M'-LuO4Ta, -0.75% isotropic strain within the (010) plane by PET-MAD-S 1.6+D3(BJ) (machine-learned potential) → atomic volume 11.6 Å³ per atom [measured: unstrained LuO4Ta (P2/c): volume = 11.92 Å³/atom (diffraction)]
SnTe2 (space group P21/c) by HSE06+D3(BJ) → calculated direct band gap 1.168 eV